{"formula": "CsCl-type rhodium aluminide", "case": "-1% axial strain in the [110] direction", "xc": "PET-OMat-S (machine-learned potential)", "remark": "without LO-TO splitting", "top zone-centre optical mode [cm^-1]": 283}
{"formula": "Bi1 Cd1 P1", "sg": "I2₁2₁2₁, #24", "xc": "HSE06", "formation energy [eV atom⁻¹]": 0.01}
{"formula": "full-Heusler HfPd₂Sn", "case": "ε_biax = +1.6% in the (001) plane, all other strains zero", "xc": "r²SCAN", "density of states N(E) averaged over approximately E_F ± 0.2 eV [states/eV per atom]": 0.383, "mean Fermi speed [10⁵ m/s]": 5.541, "E_strain [meV atom⁻¹]": 8.605, "mean in-plane stress σ_∥ (positive = tensile) [GPa]": 4.706}
{"formula": "Al1 Au1 Mo1", "sg": "I4mm, #107", "xc": "r²SCAN", "density of states N(E) averaged over approximately E_F ± 0.2 eV [states/eV per atom]": 0.463, "mean Fermi speed [10⁵ m/s]": 4.539, "direction-averaged Drude plasma frequency [eV]": 4.299, "ab-plane unscreened plasma frequency [eV]": 4.848, "Drude plasma frequency for light polarized along c [eV]": 2.902, "direction-averaged ρλ [10⁻¹⁶ Ω m²]": 13.70}
{"formula": "Al3 Ga1 Ti2", "sg": "Cmmm, #65", "xc": "LDA", "volume per atom [Å³/atom]": 15.0}
{"formula": "Cu2 I4 Zn1", "sg": "I-42m, #121", "xc": "SCAN+rVV10", "computed lowest direct bandgap [eV]": 2.057, "expt.": "Cu2 I4 Zn1 (I-42m): band gap = 3.1 eV (film, optical absorption)"}
{"formula": "Co3 Ni1 Rh2", "sg": "C2/m, #12", "xc": "r²SCAN", "lowest optical phonon frequency at Γ (imaginary shown as negative) [cm^-1]": 120.7}
{"formula": "Be1 Se2 Zn1", "sg": "R3m, #160", "xc": "PBEsol", "remark": "doubtful: it relaxed to a cell whose proportions differ from the given one's by over 8%", "volume per atom [Å³/atom]": 19.6}
{"formula": "AuZn2Ga", "sg": "P4/mmm", "xc": "PBEsol", "remark": "doubtful", "mean Fermi speed [10⁵ m/s]": 9.724}
{"formula": "Li6S2Se", "sg": "I4/mmm", "case": "-0.75% biaxial strain in the (001) plane", "xc": "mBJ", "computed band gap [eV]": 4.40}
{"formula": "Ga1 Na1 S4 Sn1", "sg": "I-4, #82", "xc": "mBEEF", "formation energy [eV atom⁻¹]": -0.82}
{"formula": "Be2HgZnSe4", "sg": "Cm", "case": "+1.8% shear strain between [100] and [010]", "xc": "HISS", "computed lowest direct bandgap [eV]": 2.450}
{"formula": "Al2 As3 In2 N1", "sg": "Amm2, #38", "xc": "HSE06", "density of states N(E) averaged over approximately E_F ± 0.2 eV [states/eV per atom]": 0.060}
{"formula": "Ca1 Fe2 Si2", "sg": "I4/mmm, #139", "case": "+1% axial strain in the [100] direction", "xc": "HSE12", "magnetic moment per atom [μB/atom]": 1.22}
{"formula": "Al1 B1 Ba1 F2 O3", "sg": "P6₃/m, #176", "xc": "HSE06", "computed band gap [eV]": 8.30, "expt.": "Al1 B1 Ba1 F2 O3 (P-62c): optical gap = 7.52 eV (UV absorption edge)"}
{"formula": "bromine monochloride", "sg": "Cmcm, #63", "case": "+1% isotropic strain within the (100) plane", "xc": "HSE06+D3", "volume per atom [Å³/atom]": 33.2}
{"formula": "rhombohedral barium bismuthate", "case": "shear strain of +2.25% between the [1-100] and [0001] directions", "xc": "PBEsol", "remark": "doubtful: the cells may differ in a second way, such as a distortion that only some of them made, so their differences needn't come from the stated change; without LO-TO splitting", "top zone-centre optical mode [cm^-1]": 482, "expt.": "unstrained BaBiO3 (monoclinic distorted perovskite, C2/m): highest zone-centre phonon = 570 cm⁻¹ (Raman scattering)"}
{"formula": "Ir1 Sb1 Se1", "sg": "P2₁3, #198", "case": "same cell size and shape as IrSbS", "xc": "LAK", "computed lowest direct bandgap [eV]": 1.905}
{"formula": "Au1 Ba2", "sg": "Amm2, #38", "xc": "LAK", "density of states N(E) averaged over approximately E_F ± 0.2 eV [states/eV per atom]": 0.834, "mean Fermi speed [10⁵ m/s]": 3.676}
{"formula": "Ge3 S2 Sn2 Te3", "sg": "Cm, #8", "case": "+1% axial strain in the [100] direction", "xc": "r²SCAN", "lowest optical phonon frequency at Γ (imaginary shown as negative) [cm^-1]": 35.61}
{"formula": "Zn2SSe", "sg": "R3m", "case": "+1% biaxial strain in the (0001) plane", "xc": "PBEsol", "computed lowest direct bandgap [eV]": 1.410}
{"formula": "Br1 Cl3 Sr2", "sg": "P-4m2, #115", "xc": "PBEsol", "formation energy [eV atom⁻¹]": -2.48}
{"formula": "As1 Ge3 Nb1 Ta1", "sg": "Cm, #8", "xc": "r2SCAN+SOC", "computed band gap [eV]": 0.00}
{"formula": "Al2 Cu2 S1 Se1 Te2", "sg": "C2, #5", "case": "+1.5% axial strain in the [010] direction", "xc": "HSE06", "computed lowest direct bandgap [eV]": 1.792}